Simulation summary

[revPBE] kagome CsTi3Bi5: formation energy from the elements = -0.32 eV/atom
[BLYP] lanthanum tritelluride (space group Cmcm) (remark: it relaxed far from the starting structure): lattice parameter along the a axis = 4.545 Å, unit-cell parameter b = 39.731 Å, c-axis length = 4.537 Å; vs lab value: a = 4.405, c = 4.42 Å (on the paper's own axes)
[DFT (PBE)] cubic GaMo4S8: net magnetic moment μ = 0.08 Bohr magnetons per atom
[HSE06+D3] Ba2V2Te2O11 (space group P21/m): calculated minimum vertical gap between the valence and conduction bands = 4.65 eV
[HSE06+D3] alpha-niobium(IV) oxide (space group I4_1/a): polycrystalline shear modulus G = 100 GPa, polycrystalline elastic modulus E = 266 GPa, Poisson coefficient ν in the isotropic approximation = 0.327, elastic modulus C11 = 464 GPa, elastic modulus C12 = 100 GPa, elastic modulus C13 = 190 GPa; vs lab value: shear modulus = 97.7 GPa (tetragonal, 298 K, Hill average from single-crystal constants, ultrasonic pulse), Poisson's ratio = 0.318 (tetragonal, 298 K, Hill average from single-crystal constants, ultrasonic pulse), C11 = 433 GPa (295 K, ultrasonic velocities), C12 = 93 GPa (low-temperature phase (distorted rutile), single crystal, low temperature), C13 = 171 GPa (low-temperature phase (distorted rutile), single crystal, low temperature)
[r2SCAN meta-GGA] NaAsS2 (space group P21/c): formation energy from the elements = -0.72 eV/atom
[DFT-LDA] intermetallic Zr2Co (space group I4/mcm): formation energy from the elements = -0.31 eV/atom; vs lab value: formation enthalpy = -79.3 kJ/mol (by direct synthesis calorimetry)
[MS2] antifluorite Mg2Sn (space group Fm-3m): lattice parameter along the a axis = 6.761 Å; vs lab value: a = 6.8 Å (β, fcc)